Computed values

MgCdS2 (Pmn21), temperature: 300, mass of: S, mass: 79.0; Boltzmann equation in r2SCAN+rVV10, with S's mass set to 79; share of the lattice thermal conductivity that is tunnelling between modes at 300 K by the Boltzmann equation in r2SCAN, with one element's mass changed 1.00 %; share of the heat-carrying phonons' scattering that is by four-phonon collisions at 300 K by the Boltzmann equation in r2SCAN, with one element's mass changed 16.0 %; free path beyond which half of the heat is carried at 300 K by the Boltzmann equation in r2SCAN, with one element's mass changed 83.2 nm; lattice thermal conductivity along a at 300 K by the Boltzmann equation in r2SCAN, with one element's mass changed 8.01 W/(m K); lattice thermal conductivity along b at 300 K by the Boltzmann equation in r2SCAN, with one element's mass changed 5.75 W/(m K); lattice thermal conductivity along c at 300 K by the Boltzmann equation in r2SCAN, with one element's mass changed 6.27 W/(m K)
MgMnTe2 (R-3m); r²SCAN; bulk modulus 53 GPa
LiMg6 (P63/m), spin-orbit: if heavy; isotropic Eliashberg theory in r2SCAN; superconducting temperature by isotropic Eliashberg theory 0.0 K
Li₈O₆Ta (No. 2); HSE06, on the structure from r2SCAN; electronic permittivity 3.29
Fe₃GeTa₂ (No. 166); r²SCAN; density 12.18 g/cm³; energy above competing phases 10 meV/atom; cohesive energy 5.86 eV/atom; states at Fermi level 0.84 per eV per atom
Ba5In6O14 (Cmc21); r²SCAN; net moment 0.00 μB per atom
ThCu2Si2 (I4/mmm); r²SCAN; net moment 0.00 μB per atom
CuIn₅Se₈ (No. 111); HISS; theoretical band gap by HISS 1.47 eV; theoretical excess of the least direct gap over the band gap by HISS 0.00 eV [lab value: CuIn5Se8 (P-42m): band gap = 1.32 eV (film)]
BGeLiO₄ (No. 82), temperature: 300, mass of: Li, mass: 87.6; Boltzmann equation in the hybrid HSE06, with Li's mass set to 87.6; mean lattice thermal conductivity at 300 K by the Boltzmann equation in HSE06, with one element's mass changed 8.26 W/(m K); lattice thermal conductivity in its best direction at 300 K by the Boltzmann equation in HSE06, with one element's mass changed 8.46 W/(m K); lattice thermal conductivity in its worst direction at 300 K by the Boltzmann equation in HSE06, with one element's mass changed 7.85 W/(m K); ratio of the best direction's lattice thermal conductivity to the worst's at 300 K by the Boltzmann equation in HSE06, with one element's mass changed 1.08; mean lattice thermal conductivity with one isotope of each element at 300 K by the Boltzmann equation in HSE06, with one element's mass changed 8.60 W/(m K); mean width of the phonons, as a share of their frequency, at 300 K by the Boltzmann equation in HSE06, with one element's mass changed 1.25 %
Ti2Ge3Si (C2221), (130) surface; r²SCAN; work function 4.21 eV
Pd₇Te (No. 225); GGA-PBEsol; density 11.85 g/cm³; energy above competing phases 29 meV/atom; states at Fermi level 1.29 per eV per atom
rubidium hexafluoronickelate(IV) (Rb₂NiF₆) (No. 225); Boltzmann equation in r2SCAN; share of the lattice thermal conductivity that is tunnelling between modes at 300 K by the Boltzmann equation in r2SCAN 11.16 %; ratio of the best direction's lattice thermal conductivity to the worst's at 300 K by the Boltzmann equation in r2SCAN 1.00; lattice thermal conductivity in its worst direction at 300 K by the Boltzmann equation in r2SCAN 1.40 W/(m K); mean width of the phonons, as a share of their frequency, in r2SCAN at 300 K 6.1 %; mean lattice thermal conductivity in r2SCAN at 300 K 1.4 W/(m K)